Computed values

Ti-Ir-Co compound Ti₄Ir₇Co (C2/m, #12), in the Sc₄Ir₇Co lattice / r2SCAN / density of electronic states g(E) within roughly 0.4 eV on either side of the Fermi level: 1.247 states/eV per atom
Ga2NP (P-4m2), -2.4% uniaxial strain along [100] / PET-MAD-S 1.6 (machine-learned potential) / lowest zone-center optical phonon frequency (negative if imaginary): 134.0 cm⁻¹
Ga₅AlN₆ (gallium aluminum nitride) (P31m, #157), +3% (0001) biaxial strain / GFN1-xTB (tight binding) / energy relative to the unstrained structure: 14.43 meV/atom / half-trace of the in-plane stress tensor (compression negative): 5.659 GPa
cubic V₄GaSe₈ / r2SCAN / volume: 20.4 Å3/atom [experiment: volume = 20.02 Å³/atom (diffraction)]
CsLuC₂O₆ (C2/c, #15), +1% uniaxial strain parallel to [100] / HSE06@PBE / calculated Eg (direct): 6.734 eV
KPd₂O₃ (potassium palladium oxide) (R3̄m, #166) / PBEsol / heat of formation: -0.88 eV per atom
Au-Ag-Sn compound AuAg₃Sn₄ (C2/m, #12) / PBE / density of electronic states g(E) within roughly 0.2 eV on either side of the Fermi level: 0.385 states/eV per atom
PbGeH8 (Amm2) / PBE (remark: doubtful: it relaxed to a cell whose proportions differ from the given one's by over 8%) / volume: 11.2 Å3/atom
delta′-NbN, -0.8% uniaxial strain parallel to [11̄00] / MACE-MPA-0 (machine-learned potential) / energy relative to the unstrained structure: 0.936 meV/atom / uniaxial stress (tension positive): -3.469 GPa
ordered Ba₀.₅Sr₀.₅Hf₀.₅Ti₀.₅O₃ (Pmm2, #25) / SevenNet-l3i5 (machine-learned potential) / volume: 13.8 Å3/atom
ordered Sn₀.₅Ge₀.₅O₂ (Pnc2, #30), -3% (001) biaxial strain / r2SCAN / energy relative to the unstrained structure: 25.19 meV/atom / half-trace of the in-plane stress tensor (compression negative): -12.48 GPa
Ni2In3 (P-3m1) / LDA (VWN) / density of electronic states g(E) within roughly 0.2 eV on either side of the Fermi level: 0.358 states/eV per atom
SnGe4SiN8 (Pm) / PBE+D3(BJ) / electron band mass: 0.26 mₑ
Pd₄PbSi (palladium lead silicide) (Pmmn, #59), in the Pd₄GeSi lattice / PBE / ⟨dNN⟩: 2.413 Å / avg. NN distance at the Pb site (11 neighbors): 2.811 Å
orthorhombic perovskite BaTiO₃, +1.2% (001) biaxial strain / LDA / harmonic mean of the directional hole effective masses: 1.216 mₑ
ZrMo₂O₈ (zirconium molybdenum oxide) (P3̄m1, #164) / PBE0@PBE / calculated Eg (direct): 5.689 eV
Nb-Cu compound NbCu (R3̄m, #166) / TPSS / density of electronic states g(E) within roughly 0.2 eV on either side of the Fermi level: 0.900 states/eV per atom / mean carrier speed at the Fermi energy: 5.220 10⁵ m/s
AgInAsI (R3m), -3% biaxial strain in the (11-20) plane / LDA / a: 4.249 Å / lattice parameter c: 21.52 Å / density: 6.107 g/cm3 / ⟨dNN⟩: 2.556 Å / shortest bond length from As to its first coordination sphere: 2.458 Å / maximum first-shell bond length around arsenic: 2.587 Å
Pd2Cu2InSnBi2 (P3m1), +2.25% shear strain between [1-100] and [0001] / LDA / density of electronic states g(E) within roughly 0.2 eV on either side of the Fermi level: 0.347 states/eV per atom / energy relative to the unstrained structure: 1.714 meV/atom / tangential stress: 1.223 GPa
ordered PbZr₀.₅Ti₀.₅O₃ (P4/mmm, #123) / AM05 (remark: doubtful) / electron band mass: 0.74 mₑ
ordered Mo₀.₂₅W₀.₇₅S₂, two-dimensional structure / PBEsol / ionization potential: 5.80 eV
CuPt-ordered InGaSb2 (R3m), +2% biaxial strain in the (0001) plane, other dimensions held / PET-OMat-S (machine-learned potential) / energy relative to the unstrained structure: 7.642 meV/atom / half-trace of the in-plane stress tensor (compression negative): 1.725 GPa
Ti₄AlSi₃ (titanium aluminum silicide) (Pm, #6), -2.4% (010) biaxial strain / PBE / calculated band gap: 0.00 eV
beta-HfMo₂O₈ (C2/c, #15), -2% (001) biaxial strain / SevenNet-0 (machine-learned potential) / volume: 13.1 Å3/atom